{"formula": "boron arsenide", "sg": "P63/mmc", "case": "ultrathin sheet, N = 3 layers", "lab value": "bulk BAs (cubic (zinc blende), F-43m): band gap 1.82 eV (single crystal, 300 K, UV-visible absorption)", "xc": "r²SCAN", "computed energy band gap [eV]": 0.23}
{"formula": "SnGeSi", "sg": "Cm", "xc": "LDA", "computed energy band gap [eV]": 0.00}
{"formula": "ordered Mg0.6Zn0.4O", "sg": "Immm", "case": "(010)-oriented surface, 8.5 Å slab", "xc": "HSE06@PBE", "computed energy band gap [eV]": 4.20}
{"formula": "PtAl", "sg": "P4/mmm", "case": "(101)-oriented surface, 12.8 Å slab", "lab value": "bulk PtAl (P213): band gap 0 eV (a metal, no gap)", "xc": "PBE", "computed energy band gap [eV]": 0.00}
{"formula": "lanthanum orthoantimonate", "sg": "Pbcn", "case": "(010)-oriented surface, 12.9 Å slab", "xc": "r²SCAN", "computed energy band gap [eV]": 3.47}
{"formula": "HfMoCN", "sg": "P3m1", "case": "(11-20) surface, 7.5 Å film", "xc": "PBE", "computed energy band gap [eV]": 0.00}
{"formula": "ZnInGaTe4", "sg": "I-4", "xc": "HSE06@PBE", "computed energy band gap [eV]": 1.64}
{"formula": "LaLu5ScAlO12", "sg": "Cm", "xc": "mBJ", "computed energy band gap [eV]": 5.35}
{"formula": "diamond cubic Si", "sg": "Fd-3m", "case": "(001) surface, 9.5 Å film, hydrogen-capped", "lab value": "bulk Si (crystalline, Fd-3m): band gap 1.1 eV", "xc": "HSE06@PBE", "computed energy band gap [eV]": 1.96}
{"formula": "ordered Sn0.5Si0.5O2", "sg": "C2", "xc": "PBE+D3", "computed energy band gap [eV]": 2.82}
{"formula": "Li4ZrTiSi2O10", "sg": "P4mm", "xc": "revTPSS", "computed energy band gap [eV]": 3.43}
{"formula": "wurtzite ZnSe", "sg": "P63mc", "lab value": "band gap 2.8 eV (wurtzite, 0 K, direct)", "xc": "PBE+D3(BJ)", "computed energy band gap [eV]": 1.41}
{"formula": "SrPd2As2", "sg": "I4/mmm", "case": "(100)-oriented surface, 4.4 Å slab", "lab value": "bulk SrPd2As2 (I4/mmm): band gap 0 eV (a metal, no gap)", "xc": "r²SCAN", "computed energy band gap [eV]": 0.00}
{"formula": "NaSbTe2", "sg": "R-3m", "case": "(11-20)-oriented surface, 6.5 Å slab", "lab value": "bulk NaSbTe2 (alloy, Fm-3m): band gap 0.47 eV", "xc": "PBE0@PBE", "computed energy band gap [eV]": 1.10}
{"formula": "ordered CdS0.8Se0.2", "sg": "R3m", "case": "(11-20)-oriented surface, 6.2 Å slab", "xc": "r²SCAN", "computed energy band gap [eV]": 2.09}
{"formula": "Sc2PdCdZn2", "sg": "Amm2", "xc": "PBE+rVV10L", "computed energy band gap [eV]": 0.00}
{"formula": "In2GaAlSe6", "sg": "Cm", "case": "sheet, 2 layers", "xc": "rSCAN", "computed energy band gap [eV]": 1.41}
{"formula": "ordered GaSe0.125S0.875", "case": "ultrathin sheet", "xc": "HSE06@PBE", "computed energy band gap [eV]": 3.31}
{"formula": "Cs2AgGaF6", "sg": "Fm-3m", "case": "(110) surface, 12.7 Å film", "xc": "PBE", "computed energy band gap [eV]": 2.67}
{"formula": "ordered In0.5Ga0.5Sb", "sg": "Pmn21", "case": "(100)-oriented surface, 8.8 Å slab", "lab value": "bulk In0.5Ga0.5Sb (alloy, F-43m): band gap 0.34 eV", "xc": "r²SCAN", "computed energy band gap [eV]": 1.21}
{"formula": "Cd2In2O5", "sg": "P-3m1", "xc": "vdW-DF-cx", "computed energy band gap [eV]": 0.40}
{"formula": "Ba2F2BrI", "sg": "P4mm", "xc": "HSEsol", "computed energy band gap [eV]": 5.24}
{"formula": "In5GaSb2As4", "sg": "Pm", "xc": "PBE", "computed energy band gap [eV]": 0.00}
{"formula": "Sn2S3Se", "sg": "Pmc21", "xc": "PBE0@PBE", "computed energy band gap [eV]": 2.10}
{"formula": "ordered Bi2S2.5Te0.5", "sg": "C2/m", "xc": "HSE06", "computed energy band gap [eV]": 1.19}
{"formula": "PbSnBr4", "sg": "C2/m", "xc": "PBE", "computed energy band gap [eV]": 2.12}
{"formula": "Janus PtSSe", "sg": "P3m1", "case": "sheet, 3 layers", "xc": "vdW-DF-C09", "remark": "doubtful: so small a gap may close between the k-points", "computed energy band gap [eV]": 0.07}
{"formula": "HfTa", "sg": "R-3m", "case": "(11-20)-oriented surface, 7.6 Å slab", "xc": "PBE", "computed energy band gap [eV]": 0.00}
{"formula": "ordered Hf0.5Zr0.5O2", "sg": "P21/m", "xc": "PBE", "computed energy band gap [eV]": 4.27}
{"formula": "IrCoSi2", "sg": "P21", "case": "(100)-oriented surface, 9.1 Å slab", "xc": "HSE06", "computed energy band gap [eV]": 0.00}
{"formula": "WMoSe2Te2", "case": "sheet", "xc": "PBE", "computed energy band gap [eV]": 1.29}
{"formula": "BiSbAsPO8", "sg": "Pm", "xc": "r2SCAN+D4", "computed energy band gap [eV]": 3.99}